Q: What does DFT (PBEsol) give for ordered Sc0.5In0.25Al0.25N (Pm, #6) (+2% [010] uniaxial strain)?
A: The lowest optical phonon at the zone centre (negative if imaginary) is 116.4 cm⁻¹, the mean electronic relative permittivity is 6.537 and the long-wavelength refractive index (mean over directions) is 2.557.

Q: What does DFT (PBEsol) give for ordered LiZnAs0.5P0.5 (Cm, #8) ([100] axis strained by +2.4%, remaining dimensions unchanged)?
A: The lowest optical phonon at the zone centre (negative if imaginary) is 83.87 cm⁻¹.

Q: What does r2SCAN+D4 give for antifluorite dimagnesium carbide ((110) in-plane biaxial strain of +1.5%)?
A: The lowest optical phonon at the zone centre (negative if imaginary) is 363.7 cm⁻¹, the mean electronic relative permittivity is 7.895 and the long-wavelength refractive index (mean over directions) is 2.810.

Task: estimate the PET-MAD-S 1.6 (machine-learned potential) result for Ca2YCu3 (P4/mmm).
Answer: lowest optical phonon at the zone centre (negative if imaginary) 59.12 cm⁻¹

Q: What does DFT (PBEsol) give for Ba2CoSbO6 (Fm-3m, #225) (remark: not the ground state)?
A: The lowest optical phonon at the zone centre (negative if imaginary) is 122.7 cm⁻¹.

Task: estimate the SevenNet-0 (machine-learned potential) result for HfPt2 (Cmcm).
Answer: lowest optical phonon at the zone centre (negative if imaginary) 23.77 cm⁻¹

Q: What does SevenNet-0+D3(BJ) (machine-learned potential) give for KNa2SbO4 (I-42m, #121)?
A: The lowest optical phonon at the zone centre (negative if imaginary) is 108.7 cm⁻¹.

As measured, unstrained Sc2O3 (Ia-3) has an electronic permittivity of 3.96 (square of refractive index) and a refractive index of 1.9943 (single crystal, at 589.3 nm, small-prism refractometry).
Task: estimate the r2SCAN meta-GGA result for monoclinic scandium oxide (+1.5% [001] uniaxial strain).
Answer: lowest optical phonon at the zone centre (negative if imaginary) 117.0 cm⁻¹, mean electronic relative permittivity 4.630 and long-wavelength refractive index (mean over directions) 2.152

Task: estimate the MACE-MPA-0 (machine-learned potential) result for ordered Cd0.25Zn0.75S0.25Se0.75 (P3m1, #156).
Answer: lowest optical phonon at the zone centre (negative if imaginary) 33.40 cm⁻¹

Task: estimate the DFT (PBEsol) result for Mg6CuGa (I4/mmm, #139).
Answer: lowest optical phonon at the zone centre (negative if imaginary) 53.74 cm⁻¹

Q: What does optB88-vdW give for Pt2CuAl (P4/mmm)?
A: The lowest optical phonon at the zone centre (negative if imaginary) is 95.34 cm⁻¹.

Task: estimate the DFT (PBEsol) result for chalcopyrite copper aluminum disulfide (pressure: 8 GPa).
Answer: lowest optical phonon at the zone centre (negative if imaginary) 64.44 cm⁻¹, mean lattice thermal conductivity at 300 K 7.246 W/(m K), lattice thermal conductivity across the c axis at 300 K 7.328 W/(m K), lattice thermal conductivity along the c axis at 300 K 7.081 W/(m K) and mean lattice thermal conductivity at 300 K with a single isotope of each element 7.297 W/(m K)

Q: What does DFT (PBEsol) give for CsLi2TeI (I4mm)?
A: The lowest optical phonon at the zone centre (negative if imaginary) is 48.28 cm⁻¹, the mean lattice thermal conductivity at 300 K is 0.758 W/(m K), the lattice thermal conductivity across the c axis at 300 K is 0.946 W/(m K), the lattice thermal conductivity along the c axis at 300 K is 0.381 W/(m K), the mean lattice thermal conductivity at 300 K with a single isotope of each element is 0.766 W/(m K) and the mean electronic relative permittivity is 4.145.

Q: What does DFT (PBEsol) give for lithium strontium orthosilicate (I-42m, #121)?
A: The lowest optical phonon at the zone centre (negative if imaginary) is 187.9 cm⁻¹, the mean lattice thermal conductivity at 300 K is 5.278 W/(m K), the lattice thermal conductivity across the c axis at 300 K is 5.781 W/(m K), the lattice thermal conductivity along the c axis at 300 K is 4.272 W/(m K) and the mean lattice thermal conductivity at 300 K with a single isotope of each element is 5.327 W/(m K).

Q: What does r2SCAN meta-GGA give for Ta2WSiC4 (P3m1, #156) ((0001) in-plane biaxial strain of +0.8%)?
A: The lowest optical phonon at the zone centre (negative if imaginary) is 59.73 cm⁻¹.

Experiment gives unstrained BP (F-43m) a refractive index of 2.98 (single crystal, Brewster angle at 778 nm). Experiment gives unstrained BP (zinc-blende, F-43m) an electronic permittivity of 8.2.
Task: estimate the r2SCAN meta-GGA result for zinc-blende boron phosphide (F-43m, #216) ([110] axis strained by +2%, remaining dimensions unchanged).
Answer: lowest optical phonon at the zone centre (negative if imaginary) 788.5 cm⁻¹, mean electronic relative permittivity 8.767 and long-wavelength refractive index (mean over directions) 2.961